Calculated properties

formula	symmetry	case	experiment	functional	remark	result
monoclinic Al2 B4 N5 P1	Cm, monoclinic	-	-	rVV10	-	cell parameter a 14.64 Å; length of lattice vector b 2.591 Å; lattice constant c 8.465 Å; density ρ 2.215 g/cm^3; nearest-neighbor distance averaged over all atoms 1.556 Å; interaxial angle β in the conventional cell 112.2 °
Cd6Se5Te	Cm	-0.8% biaxial strain in the (100) plane	-	LDA	-	cell parameter a 22.55 Å; length of lattice vector b 4.275 Å; lattice constant c 6.983 Å; density ρ 5.904 g/cm^3; nearest-neighbor distance averaged over all atoms 2.615 Å; minimum first-shell distance around Te 2.735 Å
orthorhombic Cd2 Hg1 S1 Te2	Imm2, orthorhombic	uniaxial strain ε = -1.6% along [001]	-	r²SCAN	-	cell parameter a 4.539 Å; length of lattice vector b 4.541 Å; lattice constant c 18.53 Å; density ρ 6.199 g/cm^3; nearest-neighbor distance averaged over all atoms 2.711 Å; minimum first-shell distance around Te 2.811 Å
trigonal Al1 Ga4 In3 Se8	P3m1, trigonal	uniaxial strain ε = +2% along [1-100]	-	PBE+D3(BJ)	-	cell parameter a 3.912 Å; lattice constant c 32.34 Å; density ρ 5.029 g/cm^3; nearest-neighbor distance averaged over all atoms 2.541 Å; minimum first-shell distance around Al 2.487 Å; maximum first-shell bond length around aluminum 2.503 Å
tetragonal Ag1 Cu2 Ga1	P4/mmm, tetragonal	-	-	r²SCAN	-	cell parameter a 2.957 Å; lattice constant c 6.289 Å; density ρ 9.203 g/cm^3; nearest-neighbor distance averaged over all atoms 2.573 Å; minimum first-shell distance around Ga 2.528 Å; maximum first-shell bond length around gallium 2.528 Å
Nb1 S2 Se2 Ta1	-	ultrathin sheet, uniaxial strain of -1% parallel to the shortest primitive vector	-	GGA-PBEsol	-	cell parameter a 3.345 Å; length of lattice vector b 5.854 Å; nearest-neighbor distance averaged over all atoms 2.495 Å; height difference Δz between the highest and lowest atoms 3.412 Å; minimum first-shell distance around Ta 2.451 Å; maximum first-shell bond length around tantalum 2.581 Å
tetragonal Pb2 S3 Sn1	I4/mmm, tetragonal	uniaxial strain ε = -0.75% along [001]	-	GGA-PBE	-	cell parameter a 4.219 Å; lattice constant c 17.75 Å; density ρ 6.615 g/cm^3; nearest-neighbor distance averaged over all atoms 2.923 Å; minimum first-shell distance around S 2.901 Å; maximum first-shell bond length around sulfur 3.027 Å
orthorhombic Sb2 Se3	Pnma, orthorhombic	biaxial ε∥ = +2.25%, (100) plane	Sb2 Se3 (orthorhombic, Pnma): a = 11.775, b = 3.975, c = 11.626 Å (300 K, Pnma setting, powder XRD, on the paper's own axes); unstrained Sb2 Se3 (orthorhombic, Pnma): density = 5.81 g/cm³	PBE+D3(BJ)	-	cell parameter a 11.45 Å; length of lattice vector b 4.079 Å; lattice constant c 11.57 Å; density ρ 5.904 g/cm^3; nearest-neighbor distance averaged over all atoms 2.686 Å; minimum first-shell distance around Sb 2.630 Å
anti-NiAs-type NbN	-	-	a = 2.968, c = 5.549 Å (δ', anti-NiAs type, 298 K); NbN (cubic, Fm-3m): density = 8.47 g/cm³ (298 K)	GGA-PBEsol	-	cell parameter a 2.958 Å; lattice constant c 5.504 Å; density ρ 8.516 g/cm^3; nearest-neighbor distance averaged over all atoms 2.193 Å; minimum distance from Nb to any other atom 2.193 Å
RuCoIrNiSi8	Pmm2	-	-	GGA-PBEsol	-	cell parameter a 3.833 Å; length of lattice vector b 5.590 Å; lattice constant c 7.742 Å; density ρ 6.362 g/cm^3; nearest-neighbor distance averaged over all atoms 2.335 Å
rhombohedral Si1 Sn1	R3m, rhombohedral	-	-	GGA-PBE	-	cell parameter a 4.275 Å; lattice constant c 52.95 Å; density ρ 4.363 g/cm^3; nearest-neighbor distance averaged over all atoms 2.561 Å; minimum distance from Sn to any other atom 2.606 Å
orthorhombic Al1 In2 N3	Cmc2₁, orthorhombic	biaxial ε∥ = +1%, (001) plane	-	GGA-PBE	-	cell parameter a 3.435 Å; length of lattice vector b 18.09 Å; lattice constant c 5.474 Å; density ρ 5.832 g/cm^3; nearest-neighbor distance averaged over all atoms 2.048 Å; minimum first-shell distance around Al 1.912 Å
trigonal Hf1 S2 Se2 Zr1	P3m1, trigonal	-	-	PBE+D3(BJ)	-	cell parameter a 3.671 Å; lattice constant c 11.80 Å; density ρ 5.931 g/cm^3; nearest-neighbor distance averaged over all atoms 2.589 Å
tetragonal Nb4 Ru8 Ta1 Ti3	P4mm, tetragonal	-	-	r²SCAN	-	cell parameter a 3.060 Å; lattice constant c 26.12 Å; density ρ 10.21 g/cm^3; nearest-neighbor distance averaged over all atoms 2.672 Å; minimum first-shell distance around Nb 2.701 Å; maximum first-shell bond length around niobium 3.402 Å
monoclinic Hf2 N6 Ti3 V1	Cm, monoclinic	uniaxial strain ε = +1.5% along [001]	-	GGA-PBEsol	-	cell parameter a 13.28 Å; length of lattice vector b 3.033 Å; lattice constant c 6.168 Å; density ρ 8.745 g/cm^3; nearest-neighbor distance averaged over all atoms 2.085 Å; minimum first-shell distance around Hf 2.092 Å
C14 TiMn₂	-	biaxial ε∥ = -2.4%, (0001) plane	unstrained TiMn2 (MgZn2 type (C14), P63/mmc): a = 4.826, c = 7.924 Å	GGA-PBE	-	cell parameter a 4.623 Å; lattice constant c 8.011 Å; density ρ 7.067 g/cm^3; nearest-neighbor distance averaged over all atoms 2.433 Å; minimum first-shell distance around Mn 2.243 Å; maximum first-shell bond length around manganese 2.429 Å
ZrSn3S8	-	sheet, +0.75% uniaxial strain in its plane, at right angles to a shortest lattice vector	-	GGA-PBE	-	cell parameter a 3.680 Å; length of lattice vector b 12.95 Å; nearest-neighbor distance averaged over all atoms 2.579 Å; height difference Δz between the highest and lowest atoms 2.994 Å; minimum first-shell distance around Zr 2.570 Å; maximum first-shell bond length around zirconium 2.634 Å
tetragonal Ga1 Si1	I-4m2, tetragonal	-	-	GGA-PBE	-	cell parameter a 5.024 Å; lattice constant c 2.733 Å; density ρ 4.710 g/cm^3; nearest-neighbor distance averaged over all atoms 2.603 Å
monoclinic S6 Se2 Sn1 W3	Pm, monoclinic	biaxial ε∥ = +1%, (001) plane	-	PBE+D3(BJ)	-	cell parameter a 5.926 Å; length of lattice vector b 3.300 Å; lattice constant c 12.08 Å; density ρ 7.172 g/cm^3; nearest-neighbor distance averaged over all atoms 2.454 Å; minimum first-shell distance around S 2.388 Å
tetragonal Ge2 Se3 Sn2 Te1	P4/mmm, tetragonal	pressure: 0.5 GPa	-	r²SCAN	-	cell parameter a 5.894 Å; lattice constant c 5.954 Å; density ρ 5.999 g/cm^3; nearest-neighbor distance averaged over all atoms 2.947 Å; minimum first-shell distance around Se 2.947 Å; maximum first-shell bond length around selenium 2.977 Å
trigonal Hg1 Mg1 S4 Zn2	P3m1, trigonal	-	-	GGA-PBE	-	cell parameter a 3.982 Å; lattice constant c 13.11 Å; density ρ 4.462 g/cm^3; nearest-neighbor distance averaged over all atoms 2.404 Å; minimum first-shell distance around Hg 2.545 Å; maximum first-shell bond length around mercury 2.562 Å
tetragonal As2 Co1 Mn1 Na2	P-4m2, tetragonal	-	-	GGA-PBE	doubtful	cell parameter a 3.963 Å; lattice constant c 7.093 Å; density ρ 4.617 g/cm^3; nearest-neighbor distance averaged over all atoms 2.621 Å
rhombohedral Al1 B1 N2	R3m, rhombohedral	-	-	GGA-PBEsol	-	cell parameter a 2.847 Å; lattice constant c 14.02 Å; density ρ 3.332 g/cm^3; nearest-neighbor distance averaged over all atoms 1.642 Å
orthorhombic Ba1 O6 Ru2 Sr1	Amm2, orthorhombic	biaxial ε∥ = +2.4%, (001) plane	-	GGA-PBEsol	-	cell parameter a 7.629 Å; length of lattice vector b 3.318 Å; lattice constant c 10.05 Å; density ρ 6.827 g/cm^3; nearest-neighbor distance averaged over all atoms 2.124 Å; minimum first-shell distance around Sr 2.534 Å